{"compound": "Co2Al3 intermetallic", "space_group": "R-3m, rhombohedral", "method": "PET-OMat-S (machine-learned potential)", "remark": "without LO-TO splitting", "highest Γ-point phonon frequency [cm⁻¹]": 362}
{"compound": "tungsten selenide (WSe2)", "system": "two-dimensional (2D) nanosheet", "method": "optB88-vdW", "remark": "without LO-TO splitting", "highest Γ-point phonon frequency [cm⁻¹]": 296}
{"compound": "CoPtCu2", "space_group": "Pmmm", "method": "EAM (force field)", "remark": "without LO-TO splitting", "highest Γ-point phonon frequency [cm⁻¹]": 282}
{"compound": "Al3NP2", "space_group": "P3m1, trigonal", "system": "-3% equibiaxial strain in (0001)", "method": "r²SCAN", "remark": "without LO-TO splitting", "highest Γ-point phonon frequency [cm⁻¹]": 697}
{"compound": "Ga-I", "system": "-3% equibiaxial strain in (001)", "expt.": "unstrained Ga (Cmce): highest zone-centre phonon = 246 cm⁻¹ (Raman scattering)", "method": "PET-OMAD-S (machine-learned potential)", "remark": "without LO-TO splitting", "highest Γ-point phonon frequency [cm⁻¹]": 248}
{"compound": "CuAu-ordered Ga0.5Al0.5N", "space_group": "P-4m2, tetragonal", "system": "-1% equibiaxial strain in (001)", "method": "MACE-MPA-0+D3(BJ) (machine-learned potential)", "remark": "without LO-TO splitting", "highest Γ-point phonon frequency [cm⁻¹]": 726}
{"compound": "trigonal Te", "space_group": "P3121", "system": "+2.25% shear strain between [1-100] and [11-20]", "expt.": "unstrained Te (crystalline tellurium, P3121): highest zone-centre phonon = 142 cm⁻¹ (Raman scattering)", "method": "PBEsol+D3(BJ)", "remark": "without LO-TO splitting", "highest Γ-point phonon frequency [cm⁻¹]": 129}
{"compound": "ordered Ga0.5Al0.5BN2", "space_group": "P3m1, trigonal", "method": "GGA-PBEsol", "remark": "without LO-TO splitting", "highest Γ-point phonon frequency [cm⁻¹]": 1183}
{"compound": "cubic perovskite CsPbBr3", "method": "GGA-PBEsol", "remark": "without LO-TO splitting", "highest Γ-point phonon frequency [cm⁻¹]": 94}
{"compound": "ordered In0.4Ga0.4Al0.2Sb", "space_group": "R3m, rhombohedral", "system": "+1.5% equibiaxial strain in (0001)", "method": "r²SCAN", "remark": "without LO-TO splitting", "highest Γ-point phonon frequency [cm⁻¹]": 313}
{"compound": "ordered Cd0.5Hg0.5S0.5Te0.5", "space_group": "P3m1, trigonal", "system": "-2% equibiaxial strain in (0001)", "method": "PET-OMat-S (machine-learned potential)", "remark": "without LO-TO splitting", "highest Γ-point phonon frequency [cm⁻¹]": 245}
{"compound": "MoSeTe", "space_group": "P-6m2", "method": "rev-vdW-DF2", "remark": "without LO-TO splitting", "highest Γ-point phonon frequency [cm⁻¹]": 330}
{"compound": "CsCl-type ScAl", "system": "-1.5% equibiaxial strain in (001)", "method": "GGA-PBEsol", "remark": "without LO-TO splitting", "highest Γ-point phonon frequency [cm⁻¹]": 294}
{"compound": "Zn3SeTe2", "space_group": "Imm2", "method": "PET-MAD-S 1.6 (machine-learned potential)", "remark": "without LO-TO splitting", "highest Γ-point phonon frequency [cm⁻¹]": 210}
{"compound": "ordered Mg0.75Zn0.25O", "space_group": "Pm-3m, cubic", "system": "-1% equibiaxial strain in (001)", "method": "GGA-PBE", "remark": "without LO-TO splitting", "highest Γ-point phonon frequency [cm⁻¹]": 523}
{"compound": "ordered W0.5Mo0.5Se2", "space_group": "P-6m2, hexagonal", "system": "+1.5% equibiaxial strain in (0001)", "method": "PBE+D3(BJ)", "remark": "without LO-TO splitting", "highest Γ-point phonon frequency [cm⁻¹]": 345}
{"compound": "gallium aluminum nitride (Ga2AlN3)", "space_group": "Imm2, orthorhombic", "method": "GGA-PBEsol", "remark": "without LO-TO splitting", "highest Γ-point phonon frequency [cm⁻¹]": 700}
{"compound": "CoCu2 intermetallic", "space_group": "C2/m, monoclinic", "method": "MACE-MPA-0 (machine-learned potential)", "remark": "without LO-TO splitting", "highest Γ-point phonon frequency [cm⁻¹]": 244}
{"compound": "zirconium oxide (ZrO2)", "space_group": "P42/mnm, tetragonal", "system": "at the lattice parameters of TiO2", "expt.": "unstrained ZrO2 (monoclinic, P21/c): highest zone-centre phonon = 757 cm⁻¹ (highest Raman-active mode, Raman spectroscopy)", "method": "GGA-PBE", "remark": "without LO-TO splitting", "highest Γ-point phonon frequency [cm⁻¹]": 987}
{"compound": "barium lead hafnium oxide (BaPbHf2O6)", "space_group": "Pm, monoclinic", "method": "MACE-MPA-0 (machine-learned potential)", "remark": "without LO-TO splitting", "highest Γ-point phonon frequency [cm⁻¹]": 744}
{"compound": "InGa5As6", "space_group": "P3m1", "method": "PET-OMAD-S (machine-learned potential)", "remark": "without LO-TO splitting", "highest Γ-point phonon frequency [cm⁻¹]": 262}
{"compound": "Pb2SnSe2Te", "space_group": "I4mm, tetragonal", "method": "PET-MAD-S 1.6 (machine-learned potential)", "remark": "without LO-TO splitting", "highest Γ-point phonon frequency [cm⁻¹]": 132}
{"compound": "corderoite (Hg3S2Cl2)", "space_group": "I213, cubic", "system": "at p = 2 GPa", "method": "PBE+D3(BJ)", "remark": "without LO-TO splitting", "highest Γ-point phonon frequency [cm⁻¹]": 301}
{"compound": "CoFeN2", "space_group": "P-4m2", "system": "+0.8% biaxial strain in the (001) plane", "method": "GGA-PBEsol", "remark": "without LO-TO splitting", "highest Γ-point phonon frequency [cm⁻¹]": 674}